First-principles data

r2SCAN+rVV10 run on BaCuGeO (#129) finished: ΔH_f = -1.0 eV/atom
r2SCAN meta-GGA run on Ga12Mn5 (#38) finished: ΔH_f = -0.1 eV/atom
r2SCAN meta-GGA run on cobalt diboride (CoB2) (#11) finished: ΔH_f = -0.1 eV/atom
r2SCAN+rVV10 run on wurtzite boron nitride finished: ΔH_f = -1.4 eV/atom [experiment: formation enthalpy -263.2 kJ/mol (powder, 298.15 K, fluorine bomb calorimetry)]
rev-vdW-DF2 run on Mo3O8(NO3)2 (Imm2) finished: ΔH_f = -1.4 eV/atom
r2SCAN meta-GGA run on FeAl7Ta16O48 (Cmmm) finished: ΔH_f = -3.0 eV/atom
r2SCAN meta-GGA run on Ba9Ge3N10 (#176) finished: ΔH_f = -0.7 eV/atom
r2SCAN+rVV10 run on CuInSiS4 (I-4) finished: ΔH_f = -0.7 eV/atom
HSE06 hybrid DFT run on BiGaO6Sr2 (#14) finished: ΔH_f = -2.0 eV/atom
HSE06 hybrid DFT run on NaYMnWO6 (Pc) finished: ΔH_f = -2.5 eV/atom
r2SCAN+U+rVV10 run on AgCa7O32W8 (#81) finished: ΔH_f = -2.6 eV/atom
r2SCAN meta-GGA run on AlCd2LiTe4 (#82) finished: ΔH_f = -0.7 eV/atom
r2SCAN meta-GGA run on LiNi7Mo8O32 (Pm) finished: ΔH_f = -1.9 eV/atom
DFT (PBEsol) run on RhZnAl (I4mm) finished: ΔH_f = -0.6 eV/atom
r2SCAN meta-GGA run on KNbO2 (#8) finished: ΔH_f = -2.2 eV/atom
r2SCAN+rVV10 run on CsI6MgRb3 (#167) finished: ΔH_f = -1.6 eV/atom
r2SCAN+rVV10 run on Ba4In7AlTe16 (Pm) finished: ΔH_f = -1.0 eV/atom
r2SCAN+rVV10 run on ordered In0.875Al0.125As (#111) finished: ΔH_f = -0.4 eV/atom
r2SCAN meta-GGA run on CrO(PO4) (P4/n) finished: ΔH_f = -2.1 eV/atom
r2SCAN meta-GGA run on AsCa2I (#166) finished: ΔH_f = -1.6 eV/atom
HSE06 hybrid DFT run on magnesium tungstate (MgWO4) (#215) finished: ΔH_f = -2.3 eV/atom [experiment: MgWO4 (P2/c): formation enthalpy -366.3 kcal/mol (298 K)]
HSE06 hybrid DFT run on strontium zirconium selenide (SrZrSe3) (#62) finished: ΔH_f = -1.8 eV/atom
r2SCAN meta-GGA run on Ni7Sc2 (#166) finished: ΔH_f = -0.4 eV/atom
r2SCAN+rVV10 run on Ga3Li3Se4SiTe4 (#3) finished: ΔH_f = -0.8 eV/atom